Computed values

Zr2N2S (#164), (0001) biaxial strain, ε = +3% by CHGNet 0.3.0 (machine-learned potential) -> volume per atom 15.4 A^3/atom [expt.: unstrained Zr2N2S (P-3m1): volume 14.43 Å³/atom (diffraction)]
cubic dilithium sulfide by PET-OMAD-S (machine-learned potential) -> bulk modulus 38 GPa [expt.: bulk modulus 52 GPa]
thortveitite-type indium pyrosilicate by PBEsol (remark: without LO-TO splitting) -> highest Γ-point phonon frequency 1131 cm-1 [expt.: highest zone-centre phonon 1175 cm⁻¹ (infrared spectroscopy)]
rocksalt calcium monoselenide, -3% (001) biaxial strain, out-of-plane dimension fixed by AM05 (remark: doubtful) -> electron band mass 0.35 m_e
B3 zinc monoxide, uniaxial [110] strain of +1.2% by PBEsol -> bulk modulus 145 GPa [expt.: unstrained ZnO (wurtzite, P63mc): bulk modulus 139 GPa (low-temperature limit)]
In3GaN4 (#166) by PBEsol -> calculated density 8.284 g/cm³, average nearest-neighbor distance 2.258 Å, lattice parameter along the a axis 3.215 Å, c lattice constant 31.59 Å, ⟨d⟩ from the In site to its 6 NNs 2.307 Å
LiI (Fm-3m) by LDA -> bulk modulus 26 GPa [expt.: bulk modulus 17.08 GPa (rock salt, single crystal, 295 K, isothermal, converted from adiabatic, ultrasonic pulse)]
A15 GaNb3 (#223) by PET-OMat-S (machine-learned potential) -> volume per atom 17.5 A^3/atom [expt.: volume 17.21 Å³/atom (diffraction)]
AlB2-type TaB2 (P6/mmm) by PBEsol -> θ_D^el 658.6 K [expt.: Debye temperature 545 K]
AgLi (#129), superlattice period 4 + 4 by PBEsol -> volume per atom 17.3 A^3/atom [expt.: AgLi (Pm-3m): volume 15.90 Å³/atom (diffraction)]
β-HgS (F-43m) by LAK (remark: doubtful: it includes the strain energy of another functional's geometry) -> formation energy -0.04 eV atom⁻¹ [expt.: formation enthalpy -53.6 kJ/mol (metacinnabar, 298.15 K)]
InGa2N3 (#156) by PBE+SOC -> electron band mass 0.06 m_e